DFT results

BLYP run on In2AsP in P3m1, (11-20) surface, 8.4 Å film finished: electron affinity = 3.80 eV
HSE06 run on spinel CdAl2S4 in Fd-3m, neutral Cd vacancy, 28-atom cell (remark: doubtful: the moment doesn't fit the electron count, so bands are partly filled on this k-mesh) finished: theoretical widest gap near the Fermi level = 2.815 eV, theoretical gap between filled and empty levels = 0.000 eV, net spin moment of the cell = 1.001 μB, largest spin moment on one atom = 0.180 μB [experiment: undoped CdAl2S4 (I-4): band gap = 3.94 eV (single crystal, 85 K, transmittance and reflectance)]
SevenNet-l3i5 (machine-learned potential) run on La2LuScO6 in R3 finished: shear modulus (Hill average) = 51.51 GPa, Young's modulus (Hill average) = 132.6 GPa, elastic constant C11 = 210.4 GPa, elastic constant C12 = 89.03 GPa, elastic constant C13 = 53.54 GPa, elastic constant C33 = 147.1 GPa
PBEsol run on NbYBe2SiGe in #156, substitutional antimony impurity at the silicon site (SbSi), 25% Sb-doped finished: density of states within about 0.4 eV of the Fermi level = 0.286 states/eV per atom
PBE run on CaH2O2, freestanding sheet finished: electron affinity = 1.22 eV
PBE run on indium(III) antimonide in #59, (010)-oriented surface, 6.1 Å thick film finished: surface energy = 0.25 J/m2
PBEsol run on α-trisilicon tetranitride, substitutional bismuth impurity at the silicon site (BiSi) (site 2 of 2), on 1 of 12 sublattice sites (remark: doubtful) finished: net spin moment of the cell = 0.500 μB, largest spin moment on one atom = 0.084 μB
LDA run on cobalt metal, (111) thin film, thickness ≈ 10 Å, Ru substituted for the outermost Co finished: density of states within about 0.2 eV of the Fermi level = 1.414 states/eV per atom, spin polarisation near the Fermi level = -25.54 %, largest spin moment on one atom = 1.593 μB
PBE+rVV10L run on NiFeGeSi in #4, (100)-oriented surface, 9.1 Å thick film (remark: doubtful: it includes the strain energy of another functional's geometry) finished: surface energy = 1.54 J/m2
AM05 run on Zr2CN in #123, (110)-oriented surface, 4.7 Å thick film finished: work function = 2.47 eV
SevenNet-0 (machine-learned potential) run on MgCa3Te8 in #148 finished: volume = 34.6 Å³/atom
RPBE run on Zn2MgS2Se in #156, substitutional phosphorus impurity at the selenium site (PSe), ε_biaxial = +1.5%, strain plane (0001) in the ordered-cell basis, doping level 1/4 (remark: doubtful: the moment doesn't fit the electron count, so bands are partly filled on this k-mesh) finished: net spin moment of the cell = 0.556 μB, largest spin moment on one atom = 0.235 μB
PBE+D3(BJ) run on LiOH in P4/nmm, sheet, 2 layers finished: electron affinity = 1.07 eV
r²SCAN+D3(BJ) run on ordered Al0.5Ga0.5N in #166 finished: volume = 8.7 Å³/atom
LDA run on ordered PdSi0.25Ge0.75 in #107 (remark: doubtful: it includes the strain energy of another functional's geometry) finished: formation energy = -0.47 eV/atom
PET-MAD-S 1.6 (machine-learned potential) run on Cu2Sr2SiGe in #25, neutral silicon self-interstitial (Si(i)), 24-atom supercell, referenced to the pure elements finished: formation energy = 0.75 eV
PBEsol run on diamond-cubic germanium, substitutional arsenic atom (AsGe), 6.25% As-doped finished: density of states within about 0.4 eV of the Fermi level = 0.200 states/eV per atom
PBEsol run on Zn2MgO3 in #119, neutral vacancy on the magnesium sublattice (VMg), in-plane strain: -2.4% biaxial, plane: (001), cell size: 30 atoms, μ_i = μ_i(pure element) finished: formation energy = 8.04 eV
PBE run on Li2Mg3As2S in P4/mmm, Ge substituting for As, 1 in 8 finished: lattice constant a = 3.860 Å, lattice constant c = 9.809 Å, mean distance from the doped site to its 9 nearest neighbours = 2.799 Å, change in volume per atom = 0.483 %
PBE run on beta-Sn3N4 in P63/m, C substituting for N (site 2 of 2), 1 in 16 finished: net spin moment of the cell = 1 μB, largest spin moment on one atom = 0.495 μB
r²SCAN run on GaAl3As4 in Pm finished: density = 4.092 g/cm³, mean distance to the nearest neighbour = 2.454 Å, lattice constant a = 6.587 Å, lattice constant b = 4.005 Å, lattice constant c = 6.928 Å, β of the conventional cell = 90.02 °
r²SCAN run on zuktamrurite (iron diphosphide), (010)-oriented surface, 16.9 Å thick film (remark: doubtful) finished: electron affinity = 5.21 eV
r²SCAN+rVV10 run on boron nitride in #187, freestanding sheet, 3L finished: cleavage energy = 0.41 J/m2
PET-OMat-S (machine-learned potential) run on AlGa3N3P in #156 finished: elastic constant C44 = 65.08 GPa, Poisson's ratio (Hill average) = 0.260, Vickers hardness (empirical estimate) = 11.03 GPa
PBEsol run on NbTaLi2O6 in #38, (010)-oriented surface, 6.6 Å thick film finished: theoretical smallest direct gap = 3.991 eV
PBEsol run on NiPtTe2 in #160 finished: lattice constant a = 3.875 Å, lattice constant c = 19.20 Å
PBE run on Si2CGe in R3m, neutral Si-on-Ge antisite, 28-atom cell finished: mean outward shift of the defect site's first shell of neighbours = -0.038 Å, largest shift of a host atom = 0.040 Å
LDA run on Sb2STe2 in #160, freestanding sheet, 2L (remark: doubtful) finished: electron affinity = 4.17 eV
LDA run on PdTiSi2 in #11, (010)-oriented surface, 3.5 Å thick film finished: density of states within about 0.2 eV of the Fermi level = 0.832 states/eV per atom
PET-MAD-S 1.6 (machine-learned potential) run on InScAlN3 in #44 finished: volume = 10.7 Å³/atom
PBE run on ReW4 in #166, (0001)-oriented surface, 9.1 Å thick film finished: density of states within about 0.2 eV of the Fermi level = 0.605 states/eV per atom
PBE run on Si2GeSn in R3m, Bi substituting for Sn, 1 in 7 finished: lattice constant a = 4.121 Å, lattice constant c = 20.44 Å, mean distance from the doped site to its 4 nearest neighbours = 2.718 Å, change in volume per atom = 0.952 %